When W (-2.25% [111] uniaxial strain) is calculated with EAM (force field), the mean atomic volume is 15.3 Å3/atom. Experiment gives unstrained W (Im-3m) a volume of 15.85 Å³/atom (diffraction).
We ran r²SCAN on TaRuCu₃Pt (Cc) and found that its mean atomic volume is 13.4 Å3/atom.
We ran MACE-MPA-0 (machine-learned potential) on Pb3SSeTe (P3m1) and found that its mean atomic volume is 30.9 Å3/atom.
We ran r2SCAN+D3(BJ) on C₅H₅N₃O (P-1) (at a pressure of 2 GPa) and found that its mean atomic volume is 8.4 Å3/atom. Experimentally, C5H5N3O (P-1) at ambient pressure has a volume of 9.62 Å³/atom (122 K, diffraction).
When Sc₂Ag₅ (I4/mmm) is calculated with MACE-MPA-0 (machine-learned potential), the mean atomic volume is 19.7 Å3/atom.
When RuCo₂Si₄ (R-3m) is calculated with LDA, the mean atomic volume is 12.7 Å3/atom.
We ran PET-MAD-S 1.6 (machine-learned potential) on ordered Sc₀.₂₅Al₀.₇₅N (P-43m) and found that its mean atomic volume is 11.4 Å3/atom.
We ran r²SCAN on cubic Laves phase Au₂Pb (-0.5% biaxial strain parallel to (001)) and found that its mean atomic volume is 21.6 Å3/atom. Experimentally, unstrained Au2Pb (Fd-3m) has a volume of 20.75 Å³/atom (diffraction).
We ran WC on LiZrRhSi (F-43m) and found that its mean atomic volume is 14.4 Å3/atom.
When ordered Mg₀.₂₅Hg₀.₅Zn₀.₂₅S (R3m) is calculated with PBEsol, the mean atomic volume is 23.1 Å3/atom.
When SbIn₃S₄Te₂ (Cm) is calculated with r²SCAN, the mean atomic volume is 32.8 Å3/atom.
When ordered In₀.₅Ga₀.₅P₀.₅As₀.₅ (Cm) is calculated with r²SCAN, the mean atomic volume is 24.2 Å3/atom.
We ran r²SCAN on MgTe (P4₂/mnm) and found that its mean atomic volume is 35.1 Å3/atom. In the lab, MgTe (P63mc) shows a volume of 32.42 Å³/atom (diffraction).
We ran r2SCAN+rVV10 on C₁₄H₁₈Br₂At₂N₂ (P-1) (at a pressure of 4.5 GPa) and found that its mean atomic volume is 9.8 Å3/atom.
We ran PBEsol on Y₇Ir₂Te₂ (Imm2) and found that its mean atomic volume is 25.8 Å3/atom.
When Bi₂Si₂O₇ (C2/m) (-0.5% biaxial strain parallel to (001)) is calculated with PBEsol, the mean atomic volume is 13.9 Å3/atom.